| Compound | Space group | Case | measured | Functional | Result |
|---|---|---|---|---|---|
| TaWCo6 | P-6m2 | under uniaxial strain of +2.4% in the [11-20] direction, other dimensions fixed | - | DFT-PBEsol | density of states within about 0.2 eV of the Fermi energy 0.982 states/eV per atom; strain energy 9.296 meV atom⁻¹; σ (uniaxial, tension positive) 10.82 GPa |
| spinel LiTi2O4 | Fd-3m | -1.5% biaxial strain in the (001) plane | unstrained LiTi2O4 (Fd-3m): volume = 10.55 Å³/atom (diffraction) | GFN1-xTB (tight binding) | average volume per atom 8 Å^3/atom |